Crystal & Symmetry & System & Method & Remark & Result & observed \\
\hline
alpha-Ti & #194 & - & PBEsol+DMFT & - & maximum long-time d-shell magnetic moment in the paramagnetic phase 0.140 Bohr magnetons; instantaneous d-shell moment (maximum over sites) 1.678 Bohr magnetons; quasi-particle mass in units of the bare band mass 1.206 & - \\
C3Mo2Ti2 & #12 & - & PBEsol & - & Debye temperature from elastic constants 717.9 K & - \\
MoNbSi4 & #12 & at 6 GPa & HSE06 & - & lowest zone-center optical phonon frequency (negative if imaginary) 209.8 1/cm & - \\
Al2GaLuO6 & #160 & - & r2SCAN+D3(BJ) & - & reciprocal of the direction-averaged inverse hole effective mass 1.313 m₀ & - \\
K2MnCl4Br2 & I4/mmm & -1.2% biaxial strain in the (001) plane & HSE06 & - & cell volume per atom 28.0 Å³/atom & - \\
ZrNiSi4 & R-3m & - & r2SCAN & doubtful & free-carrier plasma energy in the ab plane 2.740 eV; Drude plasma energy ħω_p along the c axis 4.171 eV; ρ × λ parallel to the c axis 17.45 10⁻¹⁶ Ω m² & - \\
Br6HfRb2 & #225 & - & PET-MAD-S 1.6 (machine-learned potential) & without LO-TO splitting & highest phonon wavenumber at q = 0 (without LO–TO splitting) 207 1/cm & - \\
Cu3Au-type Ir3Ti & - & under biaxial strain of +2% in the (001) plane & r2SCAN & without LO-TO splitting & highest phonon wavenumber at q = 0 (without LO–TO splitting) 203 1/cm & - \\
CuHgNaS4Sn & #82 & - & PBEsol & - & cell volume per atom 23.4 Å³/atom & - \\
I2K2NaORb & #107 & - & HSE06 & - & density ρ 3.087 g/cm³; average nearest-neighbor distance 2.800 angstrom; unit-cell parameter a 5.345 angstrom; c-axis lattice parameter 17.19 angstrom; mean radius of the first coordination shell around the sodium site 2.206 angstrom & - \\
BPd2 & #194 & - & LDA & - & near-Fermi-level density of states (DOS, window half-width ≈ 0.2 eV) 0.550 states/eV per atom & - \\
AgO2Y & #194 & - & r2SCAN & - & density ρ 6.695 g/cm³; average nearest-neighbor distance 2.354 angstrom; unit-cell parameter a 3.445 angstrom; c-axis lattice parameter 11.04 angstrom; average distance from the Ag site to its 6 nearest neighbors 2.586 angstrom & - \\
Au3InSnBi & R3 & - & HISS+SOC & - & calculated bandgap energy 0.00 eV & - \\
Pt3CuAl2 & P3m1 & on the lattice of Ag3CuAl2 & PBEsol & - & calculated bandgap energy 0.00 eV & - \\
S3Se2TeZn6 & #115 & - & PET-OMat-S (machine-learned potential) & - & lowest zone-center optical phonon frequency (negative if imaginary) 42.40 1/cm; average lattice thermal conductivity at 300 K 9.195 W/m-K; lattice thermal conductivity κ_⊥ (normal to c) at 300 K 9.885 W/m-K; lattice thermal conductivity κ_L along c at 300 K 7.816 W/m-K; average κ_L at 300 K (isotopically pure) 9.512 W/m-K & - \\
tetragonal HfO2 & - & - & DD-r2SCANH+SOC & - & calculated bandgap energy 7.15 eV & HfO2 (phase not stated): band gap 5.55 eV \\
LiNOZr & #59 & - & sX-LDA & - & calculated bandgap energy 2.61 eV & - \\
CoF6Sn & #148 & - & r2SCAN+SOC & - & net spin moment 0.37 Bohr magnetons per atom & - \\
Al2Ba2Cu & #166 & - & r2SCAN & - & cell volume per atom 32.9 Å³/atom & - \\
Rb2PtI6 & Fm-3m & - & PBEsol & - & cell volume per atom 38.3 Å³/atom & volume 39.20 Å³/atom (diffraction) \\
I6LaRb3 & #12 & - & PBEsol & without LO-TO splitting & highest phonon wavenumber at q = 0 (without LO–TO splitting) 138 1/cm & - \\
Mo3N4V & #164 & - & r2SCAN & - & ΔH_f -0.69 eV per atom & - \\
AlGaHgS2SeTe & #1 & - & SevenNet-l3i5+D3(BJ) (machine-learned potential) & - & ΔH_f -0.60 eV per atom & - \\
Al3Co2Fe4Si3 & #44 & - & TM & doubtful: it includes the strain energy of another functional's geometry & ΔH_mix relative to Co2AlSi (Fm-3m) and Fe2AlSi (Fm-3m) -41.32 meV atom⁻¹ & - \\